GGA-PBEsol predicts that A15 Mo3Pt [Pm-3n] has a volume of 15.2 Å³/atom. As measured, it has a volume of 15.50 Å³/atom (diffraction).